Simulation summary

We ran PBE on Mg6As2BiSb (Fmm2) and found that its mass density is 3.794 g cm⁻³, its average nearest-neighbour interatomic distance is 2.758 Å, its unit-cell edge length a is 8.845 Å, its lattice constant b is 9.363 Å, its lattice parameter c is 13.24 Å and its average bond length from Sb to its 6 closest atoms is 2.865 Å.

When ordered Ge$_{0.25}$Sn$_{0.625}$Si$_{0.125}$ (R3m, No. 160) is calculated with PBEsol, the mass density is 5.353 g cm⁻³, the average nearest-neighbour interatomic distance is 2.653 Å, the unit-cell edge length a is 4.380 Å, the lattice parameter c is 42.96 Å, the average bond length from Si to its 4 closest atoms is 2.639 Å and the average bond length from Sn to its 4 closest atoms is 2.703 Å.

We ran PBE on LaB$_{2}$C$_{2}$ (P4/mbm, No. 127) and found that its mass density is 5.274 g cm⁻³, its average nearest-neighbour interatomic distance is 1.798 Å, its unit-cell edge length a is 5.402 Å, its lattice parameter c is 3.983 Å and its average bond length from La to its 16 closest atoms is 2.865 Å. Experiment gives it a = 5.402, c = 3.959 Å (diffraction).

When SnSi4 (C2) is calculated with PBEsol, the mass density is 3.416 g cm⁻³, the average nearest-neighbour interatomic distance is 2.399 Å, the unit-cell edge length a is 12.58 Å, the lattice constant b is 5.651 Å, the lattice parameter c is 8.898 Å and the angle β between the conventional lattice vectors a and c is 134.8 deg.

We ran PBE on In3Ga3AsPSb4 (Cm) and found that its mass density is 5.245 g cm⁻³, its average nearest-neighbour interatomic distance is 2.612 Å, its unit-cell edge length a is 14.54 Å, its lattice constant b is 4.404 Å, its lattice parameter c is 12.51 Å and its angle β between the conventional lattice vectors a and c is 115.0 deg.

When ordered Mo$_{0.5}$W$_{0.5}$O$_{3}$ (P4mm, No. 99) is calculated with PBE, the mass density is 5.403 g cm⁻³, the average nearest-neighbour interatomic distance is 1.822 Å, the unit-cell edge length a is 5.331 Å, the average bond length from W to its 5 closest atoms is 1.883 Å and the average bond length from Mo to its 5 closest atoms is 1.867 Å.

We ran PBE on SnSi5Ge10 (Imm2) and found that its mass density is 4.375 g cm⁻³, its average nearest-neighbour interatomic distance is 2.445 Å, its unit-cell edge length a is 8.084 Å, its lattice constant b is 8.090 Å, its lattice parameter c is 11.44 Å and its average bond length from Sn to its 4 closest atoms is 2.571 Å.

We ran PBEsol on SnPbSi4Ge6 (Cm) and found that its mass density is 5.098 g cm⁻³, its average nearest-neighbour interatomic distance is 2.436 Å, its unit-cell edge length a is 7.053 Å, its lattice constant b is 12.17 Å, its lattice parameter c is 7.052 Å and its angle β between the conventional lattice vectors a and c is 109.9 deg.

We ran PBEsol on ordered Ba$_{0.5}$Sr$_{0.5}$Au$_{5}$ (P6/mmm, No. 191) (remark: doubtful: the k-mesh, or the interpolation on it, may be too coarse) and found that its mass density is 14.45 g cm⁻³, its average nearest-neighbour interatomic distance is 2.880 Å, its unit-cell edge length a is 5.634 Å, its lattice parameter c is 9.173 Å, its average bond length from Ba to its 18 closest atoms is 3.511 Å and its average bond length from Sr to its 18 closest atoms is 3.501 Å.

When FeMn$_{3}$ (Pm$\bar{3}$m, No. 221) is calculated with PBEsol, the mass density is 8.968 g cm⁻³, the average nearest-neighbour interatomic distance is 2.435 Å, the unit-cell edge length a is 3.444 Å, the average bond length from Fe to its 12 closest atoms is 2.435 Å and the average bond length from Mn to its 12 closest atoms is 2.435 Å.

When In$_{2}$GaScO$_{6}$ (R3, No. 146) is calculated with LDA, the mass density is 6.468 g cm⁻³, the average nearest-neighbour interatomic distance is 2.010 Å, the unit-cell edge length a is 5.277 Å, the lattice parameter c is 14.06 Å and the average bond length from In to its 6 closest atoms is 2.171 Å.

We ran PBE+D3(BJ) on ZrHfBr$_{4}$Cl$_{4}$ (P2, No. 3) and found that its mass density is 4.040 g cm⁻³, its average nearest-neighbour interatomic distance is 2.465 Å, its unit-cell edge length a is 6.336 Å, its lattice constant b is 7.654 Å, its lattice parameter c is 6.436 Å and its angle β between the conventional lattice vectors a and c is 105.7 deg.